First-principles data

We ran DFT-PBE on orthorhombic ZnNi2Mn (Pmmm) and found that its calculated band gap is 0.00 eV. When cubic Mo4ZrHf (F-43m) (uniaxial strain ε = -3% along [001]) is calculated with DFT-PBE, the average volume per atom is 18.1 Å³/atom. We ran DFT-PBEsol on rhombohedral SnTiBiNaO6 (R3) (uniaxial strain ε = -3% along [11-20]) and found that its electron effective mass is 0.75 m₀. When trigonal PbSiCl6 (P312) (sheared by +2.25% between the [11-20] and [0001] axes) is calculated with PBE+D3(BJ), the electron effective mass is 1.32 m₀. When tetragonal PdPtFe2 (P4/mmm) is calculated with DFT (LDA), the net magnetic moment μ is 1.64 μB per atom. We ran HSE06@PBE on a 2D slab of germanium monoselenide and found that its calculated direct band gap is 1.222 eV. In the lab, unstrained SiC (R3m) shows a volume of 10.36 Å³/atom (diffraction). We ran DFT-PBEsol on SiC (Pmm2) (+3% biaxial strain in the (100) plane) and found that its average volume per atom is 11.0 Å³/atom. When a 2D slab of Bi4Te3Se3 is calculated with r2SCAN+D3(BJ), the electron affinity (EA) is 4.72 eV. In experiments on unstrained CdSe (α, P63mc), the band gap is 1.74 eV (298 K). When wurtzite CdSe (P63mc) (+1.6% biaxial strain in the (0001) plane, other dimensions held) is calculated with HSE06@PBE, the calculated band gap is 1.38 eV. We ran DFT-PBE on TiCoAl (P3m1) (remark: without LO-TO splitting) and found that its highest optical phonon frequency at Γ is 303 cm⁻¹. When trigonal AIS (P3m1) is calculated with RPBE, the heat of formation is -0.38 eV/atom. In experiments on Fe (α (bcc), Im-3m), the Debye temperature is 470 K (ferromagnetic). When hcp Fe (P63/mmc) is calculated with DFT-PBE (remark: doubtful), the Debye temperature from elastic constants is 681.0 K. We ran DFT-PBE on tetragonal K2Ca2AsBi (P4mm) (with the lattice vectors of K2Ca2AsSb) and found that its mean NN distance is 3.174 Å and its mean distance d_avg of the 5 nearest atoms from the Bi site is 3.240 Å. When Sc4Te2Se (R-3m) (-3% biaxial strain in the (0001) plane, other dimensions held) is calculated with PET-OMAD-S (machine-learned potential), the energy relative to the unstrained structure is 21.13 meV/atom and the average in-plane normal stress (+ tensile, − compressive) is -5.105 GPa. When trigonal Mg2PbN2 (P-3m1) is calculated with DFT (r2SCAN) (remark: doubtful: the gap is so narrow that the bands may be crossed or inverted), the calculated direct band gap is 0.660 eV. We ran DFT-PBEsol on trigonal SrSiSb2 (P3m1) and found that its average volume per atom is 32.9 Å³/atom. We ran MACE-MPA-0 (machine-learned potential) on tetragonal VTaC2 (P4/mmm) and found that its bulk elastic modulus is 332 GPa. When hexagonal RuWP2I2 (P-6m2) is calculated with rev-vdW-DF2, the average volume per atom is 20.4 Å³/atom. When WSb2 (Pnnm) is calculated with DFT (LDA), the density of states within about 0.2 eV of the Fermi energy is 0.778 states/eV per atom. When trigonal Sn2InAu (P-3m1) is calculated with DFT-PBEsol, the density of states within about 0.2 eV of the Fermi energy is 0.355 states/eV per atom and the average v_F is 9.282 10⁵ m/s. When hexagonal In2NP (P-6m2) is calculated with rVV10, the heat of formation is 0.68 eV/atom. We ran PBE+D3(BJ) on tetragonal Sn3HfSe8 (P-4m2) (external pressure of 8 GPa) and found that its average volume per atom is 23.0 Å³/atom. When rhombohedral ZnCdS2 (R3m) is calculated with PBEsol+D3(BJ), the calculated band gap is 1.12 eV. When rocksalt tantalum monocarbide is calculated with LDA (VWN), the density of states within about 0.2 eV of the Fermi energy is 0.316 states/eV per atom and the average v_F is 9.509 10⁵ m/s.